DFT results

## WZrSr₂O₆ [P1̄]
r2SCAN+U results
magnitude of the W spin magnetic moment with spin-orbit coupling: 0.87 μB

## Cs2PtBr3Cl [Amm2]
r2SCAN+rVV10 results
a-axis hole mass mh,a: 5.8 m_0
c-axis hole effective mass: 20 m_0
hole effective mass along the b axis: 22 m_0

## Pt₄Pd₃V [I4/mmm]
r2SCAN meta-GGA results
volume: 14.8 Å³ per atom

## TiZr₅N₆ [C2/m]
r2SCAN meta-GGA results
formation enthalpy: -1.91 eV per atom

## Pt₃NiO₆ [Cmmm]
r2SCAN+U results
net spin moment: 0.00 Bohr magnetons per atom

## mu-Fe₆Ta₇
r2SCAN meta-GGA results
Vzz(Fe): -2.11 ×10²¹ V/m²
η of the EFG at Fe: 0.18

## Ga₂S₃ [P6₁22]
HSE06 hybrid DFT results
theoretical direct gap Eg^dir: 3.04 eV
theoretical fundamental gap including spin–orbit effects: 3.04 eV
experiment: Ga2S3 (Cc): band gap = 3.2 eV; Ga2S3 (monoclinic, Cc): band gap = 3.05 eV (single crystal, 300 K, thermoreflectance)

## Pd₄BaSi₂ [P4₂/mnm]
r2SCAN meta-GGA results
volume-specific absorption cross-section σ_abs/V of a small sphere in H₂O (400–700 nm): 21 μm²/μm³
volume-specific absorption cross-section σ_abs/V of a small sphere in H₂O (700–1350 nm): 5.9 μm²/μm³

## PdMn₂S₄ [Fd3̄m]
r2SCAN meta-GGA results
volume: 17.8 Å³ per atom

## InMnBrCl₂ [P2₁/m]
r2SCAN+U+rVV10 results
electron density-of-states effective mass: 0.64 m_0
conduction band effective density of states Nc at room temperature: 1.3e+19 cm⁻³
spacing of the two lowest conduction bands in the spin channel of the CBM: 0.37 eV
effective mass of holes: 4.6 m_0
hole DOS mass mdh: 9.6 m_0
hole effective density of states (Nv) at room temperature: 7.5e+20 cm⁻³

## Fe₄MoTi₅ [P4/mmm]
r2SCAN meta-GGA results
real part ε1 of the complex permittivity for 633 nm light: 12
ε2 at 633 nm: 37

## LaCr(PO4)2 [P-3]
r2SCAN+U results
rigidity modulus: 60.4 GPa
Young's modulus of elasticity: 142 GPa
lateral contraction ratio ν: 0.17
mass density: 4.42 g cm⁻³
bulk modulus: 66.7 GPa
universal anisotropy: 0.96